DFT results

Calculations on a (110) slab of Hg2SeS (P-4m2) with r²SCAN yield a ΔE_ads of undissociated NH3 at the r²SCAN level of -0.41 eV.
Calculations on RhRuSc2 (Fm-3m) with r²SCAN yield a bulk modulus K of 153 GPa.
Calculations on the (110) surface of GdRh2 (Fd-3m) with r²SCAN yield a surface energy per unit area of 1.84 J/m².
Calculations on a (011) slab of Cd2Cs2O3 (P21/c) with r²SCAN yield a surface energy per unit area of 0.35 J/m².
Calculations on a (110) slab of monoclinic indium vanadate (C2/m) with the study of adsorption in HSE06+D4 (starting from r2SCAN+rVV10's structures) yield an E_ads of CO (HSE06+D4) of -0.39 eV.
Calculations on CuLi2F4 (Pc) with r²SCAN yield a formation energy per atom of -2.58 eV/atom.
Calculations on MoTa3S8 (P63/mmc) with r2SCAN+rVV10 yield a volume per atom of 19.1 A^3/atom.
Calculations on U3K4O10 (I4/mmm) with r²SCAN yield a formation energy per atom of -3.04 eV/atom.
With r²SCAN, we obtain for a (10-12) slab of Ti2Hf3Ge3 (P63/mcm) a surface energy per unit area of 2.12 J/m².
With RPBE, we obtain for TiIrSi (Pnma) (remark: −1.16 eV on another face) an E_ads of OH (RPBE) of -0.912 eV.
With r²SCAN, we obtain for Ti15CuS32 (Cm) a calculated energy gap of 0.12 eV.
Calculations on RuHf4Sr23O32 (Cmmm) with r²SCAN yield a formation energy per atom of -3.06 eV/atom.
With G0W0@r2SCAN, with the vacuum from r2SCAN, we obtain for the (101) surface of weberite-type La3TaO7 (Cmcm) an EA (G0W0, most stable surface) of 1.37 eV and an IP (G0W0, most stable surface) of 7.03 eV.
With HSE, we obtain for In4AsP3 (Amm2) a calculated min. direct gap of 1.11 eV and a calculated band-gap energy (incl. SOC) of 1.05 eV.
With r2SCAN+rVV10, we obtain for the (20-21) surface of NiAs-type VP (P63/mmc) a workfunction of 4.86 eV.
With the study of a defect in HSE06 (with r2SCAN+rVV10's lattice and size correction), we obtain for W_Te in ReTe2 (rhenium ditelluride) (P-1) an EC − ED (HSE06) of 0.50 eV, a HSE06 acceptor ionisation energy of the defect, measured from the top of the valence band of 0.83 eV and a HSE06 energy separation between the deepest defect level and the nearest band edge of 0.36 eV.
In experiments on PbWO4 (P21/c), the volume is 14.89 Å³/atom (diffraction). With HSE, we obtain for raspite (PWO) a volume per atom of 15.4 A^3/atom.
With r²SCAN, we obtain for CuAgGeSe3 (Cc) a ρ of 5.66 g/cm^3, an energy relative to competing phases of 20 meV/atom and an atomization energy per atom of 3.30 eV/atom.
Calculations on HfTe3 (hafnium tritelluride) (P21/m) (compare: mixture) with PBEsol against the same mixture relaxed again yield a ΔE vs. competing-phase mixture (PBEsol) of -12 meV/atom.
With r²SCAN, we obtain for a (211) slab of BeCoTa4 (P4/mcc) (no spin) a workfunction of 4.54 eV.
With r2SCAN+U, we obtain for Pt4Cu4La16CaBa7O40 (P1) (remark: the magnetic order is undecided) a total magnetic moment per atom of 0.06 μB/atom.
Calculations on Cd3W(H2PO3)8·4H2O (P1) with r2SCAN+rVV10 yield a ρ of 3.22 g/cm^3, an energy relative to competing phases of 87 meV/atom and an atomization energy per atom of 4.16 eV/atom.
With r2SCAN0, we obtain for Rb2HgF4 (I4/mmm) a calculated energy gap of 4.74 eV.
Calculations on a (211) slab of Zr2Ge (I4/mcm) with r²SCAN yield a workfunction of 4.03 eV.
Calculations on a (20-1) slab of Lu7Y8RuO32 (Cm) with r²SCAN yield a surface energy per unit area of 1.11 J/m².
Calculations on ZnMg3S4 (Pmn21) (no spin) with r²SCAN yield a ρ of 2.53 g/cm^3 and an atomization energy per atom of 3.77 eV/atom.
With r²SCAN, we obtain for Y2NaNS2 (P-3m1) a ρ of 3.98 g/cm^3, an energy relative to competing phases of 114 meV/atom and an atomization energy per atom of 5.31 eV/atom.
With DD-r2SCANH with spin-orbit coupling, we obtain for Hg2Mg3Se5 (I-4m2) an Eg^dir − Eg (DD-r2SCANH) of 0.00 eV.
With r²SCAN, we obtain for Tb3Pr2Si4 (P21/c) (remark: 4f moments left out; the magnetic order is undecided) a maximum atomic magnetic moment μ_max of 0.10 μ_B, a saturation magnetization of 0.06 T, an absolute value of the spin polarization at EF of 25 % and a magnetic energy difference ΔE = E_other − EFM (lowest-energy other order) of 4 meV per magnetic atom.
Calculations on CdY2S4 thiospinel (start: r²SCAN) with G0W0@r2SCAN yield a minimum direct G0W0 band gap (r2SCAN starting point) of 2.70 eV and an offset of the smallest direct gap above the band gap in G0W0 starting from r2SCAN of 0.00 eV.
Calculations on PtKSb2 (R3m) with r2SCAN+rVV10 yield a volume per atom of 28.5 A^3/atom.
With r²SCAN, we obtain for a (110) slab of Al4Ag8Na (I4/mmm) a surface energy per unit area of 1.01 J/m².